{"formula": "Mg5Se2Te3", "sg": "Cm", "xc": "WC", "remark": "doubtful: it includes the strain energy of another functional's geometry", "formation energy [eV/atom]": -0.99}
{"formula": "Ta", "sg": "Im-3m", "case": "-1% biaxial strain in the (001) plane", "measured": "unstrained Ta (Im-3m): volume 18.01 Å³/atom (diffraction)", "xc": "PBEsol", "volume [Å³/atom]": 17.5}
{"formula": "MgFeTe2", "sg": "P3m1", "xc": "PBEsol", "density [g/cm³]": 4.705, "mean distance to the nearest neighbour [Å]": 2.650, "lattice constant a [Å]": 4.387, "lattice constant c [Å]": 21.30, "mean distance from the Fe site to its 4 nearest neighbours [Å]": 2.607}
{"formula": "TaVO4", "sg": "Cmmm", "case": "spins alternating (010) planes", "xc": "PBE", "density of states within about 0.4 eV of the Fermi level [states/eV per atom]": 0.514, "largest spin moment on one atom [μB]": 1.741, "energy relative to the ferromagnetic start [meV per V atom]": 28.58}
{"formula": "NbNiGe2Si2", "sg": "C2", "case": "at 10 GPa", "xc": "PBEsol", "volume [Å³/atom]": 13.6}
{"formula": "α-PbO2-type tin dioxide", "case": "-2.25% [100] uniaxial strain", "xc": "r²SCAN", "energy relative to the unstrained cell [meV/atom]": 2.841, "uniaxial stress, positive in tension [GPa]": -3.297}
{"formula": "CeAu4Si2", "sg": "Cmmm", "case": "(100) plane strained biaxially by +3%", "xc": "r²SCAN", "largest spin moment on one atom [μB]": 0.961}
{"formula": "Ta2VC3", "sg": "I4/mmm", "case": "(001) plane strained biaxially by +1.5%", "xc": "r²SCAN", "density of states within about 0.2 eV of the Fermi level [states/eV per atom]": 0.416, "energy relative to the unstrained cell [meV/atom]": 11.47, "mean in-plane stress, positive in tension [GPa]": 11.07}
{"formula": "CdZnSSe", "sg": "Pmm2", "case": "+0.8% uniaxial strain along [001]", "xc": "PBE", "longest distance from Se to its first shell of neighbours [Å]": 2.655, "mean transverse strain [%]": -0.317}
{"formula": "Ge3Hf3N8", "sg": "P-6", "case": "(0001) plane strained biaxially by +2%", "xc": "PBEsol", "lattice constant a [Å]": 8.685, "lattice constant c [Å]": 3.214, "density [g/cm³]": 6.845, "mean distance to the nearest neighbour [Å]": 1.920, "shortest distance from Hf to its first shell of neighbours [Å]": 2.014, "longest distance from Hf to its first shell of neighbours [Å]": 2.096}
{"formula": "MoN (molybdenum mononitride)", "sg": "P63/mmc", "case": "(0001) plane strained biaxially by +1.6%", "xc": "LDA", "density of states within about 0.2 eV of the Fermi level [states/eV per atom]": 0.393}
{"formula": "Pt3TeSSe4", "sg": "Cm", "case": "P = 1 GPa", "xc": "rev-vdW-DF2", "volume [Å³/atom]": 20.8}
{"formula": "Sr3Zr3Co2Ni2", "sg": "Cm", "xc": "PBEsol", "formation energy [eV/atom]": 0.10}
{"formula": "LiPN2", "sg": "I-42d", "case": "(001) plane strained biaxially by -0.5%", "xc": "PBE", "electron effective mass [m_e]": 0.45}
{"formula": "TiNiSi4", "sg": "F222", "case": "at 5 GPa", "xc": "PBEsol", "longest distance from Si to its first shell of neighbours [Å]": 2.649, "change in volume [%]": -3.151}
{"formula": "α-Ti", "sg": "P63/mmc", "case": "-0.5% biaxial strain in the (0001) plane", "xc": "MEAM (force field)", "remark": "without LO-TO splitting", "highest zone-center phonon [cm-1]": 214}
{"formula": "Cd3F2Br4", "sg": "I4/mmm", "xc": "HSE06@PBE", "calculated smallest direct gap [eV]": 2.985}
{"formula": "AlIr", "sg": "R-3m", "case": "at the lattice parameters of AlCu", "xc": "SCAN", "density of states within about 0.2 eV of the Fermi level [states/eV per atom]": 0.430, "mean Fermi velocity [10⁵ m/s]": 8.172}
{"formula": "Sr2TiSnO6", "sg": "Amm2", "xc": "PBE", "formation energy [eV/atom]": -2.67}
{"formula": "Sc2TaNbO8", "sg": "I-4", "case": "(001) plane strained biaxially by -1%", "xc": "PBEsol", "electron effective mass [m_e]": 2.60}
{"formula": "Co3Ir", "sg": "Pmm2", "case": "+3% biaxial strain in the (001) plane", "xc": "SevenNet-0 (machine-learned potential)", "energy relative to the unstrained cell [meV/atom]": 14.01, "mean in-plane stress, positive in tension [GPa]": 6.190}
{"formula": "MgMn2O4 (magnesium manganite)", "sg": "I41/a", "measured": "MgMn2O4 (phase not stated): saturation moment per atom 0.029 μB (4.2 K, approximate)", "xc": "PBEsol", "remark": "not the ground state", "magnetic moment [μB/atom]": 1.14}
{"formula": "Sc3InN4", "sg": "Cmmm", "case": "(001) plane strained biaxially by -2.4%", "xc": "HSE06", "calculated band gap [eV]": 1.69}
{"formula": "Se (selenium)", "sg": "Pbam", "measured": "Se (gray, helical chains, P3121): band gap 1.84 eV", "xc": "rev-vdW-DF2", "calculated band gap [eV]": 0.00}
{"formula": "Cs2AlGaS4", "sg": "C2", "case": "(001) plane strained biaxially by -1.2%", "xc": "PBEsol", "volume [Å³/atom]": 29.6}
{"formula": "ilmenite-type zinc metastannate", "measured": "a = 5.284, c = 14.091 Å (ilmenite, powder X-ray diffraction)", "xc": "PBEsol", "remark": "doubtful", "lattice constant c [Å]": 14.02}
{"formula": "KHfPBr2", "sg": "P-6m2", "xc": "PW91", "volume [Å³/atom]": 31.4}
{"formula": "WMoN2", "sg": "Imm2", "case": "(001) plane strained biaxially by +3.6%", "xc": "PBE", "density of states within about 0.2 eV of the Fermi level [states/eV per atom]": 0.595, "mean Fermi velocity [10⁵ m/s]": 5.315, "energy relative to the unstrained cell [meV/atom]": 57.11, "mean in-plane stress, positive in tension [GPa]": 23.66}
{"formula": "WNbS3Te", "sg": "P-6m2", "xc": "MACE-MPA-0 (machine-learned potential)", "remark": "doubtful: it includes the strain energy of another functional's geometry", "formation energy [eV/atom]": -0.67}
{"formula": "B20 ruthenium monosilicide", "measured": "band gap 0.31 eV (activated resistivity)", "xc": "HSE06@PBE", "calculated band gap [eV]": 0.47}
{"formula": "ThAu2", "sg": "P6/mmm", "xc": "LDA", "formation energy [eV/atom]": -0.75}
{"formula": "K2NiF4-type rubidium tetrafluoromanganate(II)", "xc": "PBEsol", "magnetic moment [μB/atom]": 0.00}